First-principles data

Calculations on C11b Ti2Pd with EAM (force field) yield a cell volume per atom of 17.2 A^3/atom. Experiment gives it a volume of 16.00 Å³/atom (diffraction).

With r²SCAN, we obtain for LiTaOsGe in F-43m a cell volume per atom of 14.3 A^3/atom.